Computed values

[PBE] tin selenide (SnSe), free-standing 2D crystal: computed lowest direct bandgap = 1.015 eV
[LDA] Ni6GaSn (P-6m2), +2.4% biaxial strain in the (0001) plane (remark: doubtful): DOS within ~0.2 eV of E_F = 0.686 states/eV per atom
[PBEsol] ErYAg6 (R-3m): lattice parameter a = 4.801 Å, unit-cell parameter c = 23.56 Å, D_calc = 9.572 g/cm³, mean nearest-neighbour (NN) spacing = 2.938 Å
[r2SCAN] CaNi2O4 (Cmcm): computed band-gap energy = 0.00 eV
[PBEsol] Mg2ZrTiO6 (I4mm): V/N = 13.3 Å³/atom
[vdW-DF-cx] hcp gold (P63/mmc): computed band-gap energy = 0.00 eV; vs experiment: Au (Fm-3m): band gap 0 eV (a metal, no gap)
[optB88-vdW] GeTi2O6 (C222): computed lowest direct bandgap = 3.620 eV
[PBE] strontium aluminum tantalate (Sr2AlTaO6) (P4/mmm): computed band-gap energy = 1.12 eV
[HSE06@PBE] Na2Li2OSe (R3m): computed lowest direct bandgap = 2.587 eV
[PBE0] nevskite (bismuth monoselenide): computed lowest direct bandgap = 0.757 eV
[LDA] B2 NbRu (Pm-3m): V/N = 15.3 Å³/atom; vs experiment: volume 16.14 Å³/atom (diffraction)
[PBEsol] β-NaFeO2-type lithium indium diselenide, -2% (010) biaxial strain: distance from In to its farthest first-shell neighbor = 2.587 Å, (010) out-of-plane strain = 2.270 %
[LDA] hexagonal close-packed magnesium, uniaxial strain ∥ [11-20]: +2.25%, transverse dimensions constant: computed band-gap energy = 0.00 eV; vs experiment: unstrained Mg (hex, P63/mmc): band gap 0 eV (a metal, no gap)
[PBEsol] molybdenum diselenide (MoSe2), free-standing 2D crystal: computed lowest direct bandgap = 1.458 eV
[r2SCAN] Nb3TaO8 (C222), +1% (100) biaxial strain: distance from Nb to its farthest first-shell neighbor = 2.243 Å, (100) out-of-plane strain = -0.724 %
[PBEsol] NbTi3O8 (C2/m): V/N = 10.7 Å³/atom